{"formula": "(010) ZrBa2Li2S5 surface", "sg": "C2/m, No. 12", "case": "6.0 Å film", "xc": "r2SCAN", "ionization potential [eV]": 4.58}
{"formula": "Hf2PtS3Se3", "case": "sheet", "xc": "TM", "ionization potential [eV]": 5.75}
{"formula": "(010) Al4InP2As3 surface", "sg": "Cm, No. 8", "case": "6.0 Å film", "xc": "PBEsol", "ionization potential [eV]": 5.45}
{"formula": "(110) In2PBi surface", "sg": "I-42d, No. 122", "case": "8.9 Å film", "xc": "TASK", "ionization potential [eV]": 4.74}
{"formula": "magnesium iodide", "sg": "P3m1, No. 156", "case": "ultrathin sheet, 2 layers", "xc": "HSEsol", "ionization potential [eV]": 7.09}
{"formula": "Sc2CS", "sg": "P63/mmc", "case": "(11-20) surface, 8.5 Å film", "xc": "r²SCAN+rVV10", "ionization potential [eV]": 4.20}
{"formula": "(100) InNa5O4 surface", "sg": "Pmmn, No. 59", "case": "11.0 Å film", "xc": "PBEsol", "ionization potential [eV]": 3.98}
{"formula": "(010) Pb3S2Se surface", "sg": "P21/m, No. 11", "case": "6.0 Å film", "xc": "r2SCAN", "ionization potential [eV]": 4.60}
{"formula": "InNa4Br5", "case": "slab model of the (100) surface, about 14 Å thick ({310} on the underlying cubic axes), with Ag for the outermost Na", "xc": "HSE06", "ionization potential [eV]": 4.95}
{"formula": "(11-20) Ge2STe surface", "sg": "R3m, No. 160", "case": "4.0 Å film", "xc": "HSE06", "ionization potential [eV]": 5.21}
{"formula": "(100) AlHg2AgS4 surface", "sg": "I-42m, No. 121", "case": "8.6 Å film", "xc": "PBEsol", "ionization potential [eV]": 6.26}
{"formula": "(110) PbCO2Cl surface", "sg": "C2/m, No. 12", "case": "8.3 Å film", "xc": "HSE12s", "ionization potential [eV]": 7.72}
{"formula": "TeO3", "sg": "C2/m", "case": "sheet, 2 layers", "xc": "N12-SX", "ionization potential [eV]": 10.54}
{"formula": "(11-20) InSiO3 surface", "sg": "P-31m, No. 162", "case": "7.1 Å film", "xc": "r²SCAN+D4", "ionization potential [eV]": 7.29}
{"formula": "Cd2HgTe3", "case": "(100) film, about 14 Å thick ({11-20} on the underlying hexagonal axes)", "xc": "PBEsol+D3(BJ)-ATM", "ionization potential [eV]": 5.17}
{"formula": "(100) Cd5SSe4 surface", "sg": "Immm, No. 71", "case": "3.9 Å film", "xc": "LDA", "ionization potential [eV]": 5.73}
{"formula": "Mg2SeI2", "case": "ultrathin sheet", "xc": "PBEsol", "ionization potential [eV]": 6.11}
{"formula": "(010) InTl4I5 surface", "sg": "Immm, No. 71", "case": "3.4 Å film", "xc": "HSE06", "ionization potential [eV]": 5.58}
{"formula": "Pb3CdS2Se2", "sg": "R-3m", "case": "(11-20) surface, 8.3 Å film", "xc": "HSE06", "ionization potential [eV]": 5.25}
{"formula": "phosphorus", "sg": "P-3m1, No. 164", "case": "ultrathin sheet, 1 layer", "xc": "TASK", "ionization potential [eV]": 6.40}
{"formula": "CdRb2F2Cl2", "case": "slab model of the (100) surface, about 9 Å thick (on the ordered crystal's own axes), with Hg for the outermost Cd", "xc": "HSE06", "ionization potential [eV]": 6.38}
{"formula": "(010) Sc3AsTe3 surface", "sg": "P21/m, No. 11", "case": "7.9 Å film", "xc": "PBEsol", "ionization potential [eV]": 4.92}
{"formula": "(001) calcium peroxide surface", "sg": "Immm, No. 71", "case": "13.7 Å film", "xc": "r2SCAN", "ionization potential [eV]": 4.11}
{"formula": "Tl2TeCl2Br4", "sg": "C2/m", "case": "(001) surface, 12.1 Å film", "xc": "PBEsol", "ionization potential [eV]": 6.34}
{"formula": "CuGeO3", "case": "neutral Cu vacancy in a sheet, 30-atom cell", "xc": "HSE12", "remark": "not the ground state", "ionization potential [eV]": 8.33}
{"formula": "(100) BeCsF3 surface", "sg": "P212121, No. 19", "case": "4.8 Å film", "xc": "sX-LDA", "ionization potential [eV]": 9.60}
{"formula": "(11-20) Cd2MgSe3 surface", "sg": "P-3m1, No. 164", "case": "7.9 Å film", "xc": "PBEsol", "ionization potential [eV]": 5.04}
{"formula": "(010) Hg2CdS2Se surface", "sg": "Cmc21, No. 36", "case": "3.6 Å film", "xc": "r2SCAN", "ionization potential [eV]": 5.64}
{"formula": "InGa2AlSe6", "sg": "C2/c", "case": "(001) surface, 13.0 Å film", "xc": "HSE06", "ionization potential [eV]": 6.49}
{"formula": "Sb2Se3", "sg": "P21/m", "case": "(010) surface, 4.0 Å film", "xc": "r2SCAN", "ionization potential [eV]": 5.53, "experiment": "Sb2Se3 (orthorhombic, Pbnm setting, Pnma): ionisation energy 5.13 eV ((100) face, XPS valence band edge and secondary electron cut-off)"}
{"formula": "(100) silver copper sulfide surface", "sg": "Pnma, No. 62", "case": "15.9 Å film", "xc": "LDA", "ionization potential [eV]": 3.85}
{"formula": "Rb2VCl3F", "sg": "Immm", "case": "(100) surface, 4.2 Å film", "xc": "PBEsol", "remark": "not the ground state", "ionization potential [eV]": 2.70}